Simulation summary

Q: What does PBEsol+SOC give for FHZr2 (#115) (at 6 GPa)?
A: The DOS near EF (about ±0.2 eV) is 0.436 states/eV per atom and the average vF is 3.375 10⁵ m/s.

Task: estimate the PBEsol result for Al4CoIr (#65) (-0.75% uniaxial strain along [100]).
Answer: DOS near EF (about ±0.2 eV) 0.427 states/eV per atom, strain energy per atom 0.930 meV/atom and uniaxial normal stress (compression negative) -2.480 GPa

Q: What does PBEsol give for Co2RuSi6 (#71) (at 5 GPa)?
A: The DOS near EF (about ±0.2 eV) is 0.428 states/eV per atom.

Task: estimate the PBE result for Li2AgNbO4 (P-6m2) (at 4 GPa).
Answer: DOS near EF (about ±0.2 eV) 0.199 states/eV per atom

Q: What does PBEsol give for MnCoNi6 (R-3m)?
A: The DOS near EF (about ±0.2 eV) is 1.358 states/eV per atom, the spin polarisation near the Fermi level is -37.20 % and the maximum spin magnetic moment on a single atom is 3.114 μB.

Task: estimate the PBEsol result for Hf2N4NbTi (#65).
Answer: DOS near EF (about ±0.2 eV) 0.400 states/eV per atom

Q: What does AM05 give for Mo6TaW (#6) (-1% biaxial strain in the (001) plane)?
A: The DOS near EF (about ±0.2 eV) is 0.540 states/eV per atom.

Q: What does r2SCAN give for AlCl2Pd3Ti2 (#119)?
A: The DOS near EF (about ±0.2 eV) is 0.519 states/eV per atom.

Task: estimate the revPBE result for W (Im-3m) (remark: doubtful).
Answer: DOS near EF (about ±0.2 eV) 0.455 states/eV per atom

Q: What does PBEsol give for Mo2Nb3W2 (#42) (+0.75% biaxial strain in the (001) plane)?
A: The DOS near EF (about ±0.2 eV) is 0.650 states/eV per atom, the strain energy per atom is 1.567 meV/atom and the ⟨σ∥⟩ (tension positive) is 2.486 GPa.

Task: estimate the r2SCAN result for C1b MnNiSb.
Answer: DOS near EF (about ±0.2 eV) 0.256 states/eV per atom, average vF 8.245 10⁵ m/s, spin polarisation near the Fermi level 67.37 % and maximum spin magnetic moment on a single atom 3.887 μB
Experimentally, it has an ordered moment of 3.79 μB (for Mn, at 15 K, by polarised neutron scattering).

Task: estimate the PBE result for N3NbTaTi (#44) (+3.6% biaxial strain in the (010) plane).
Answer: DOS near EF (about ±0.2 eV) 0.340 states/eV per atom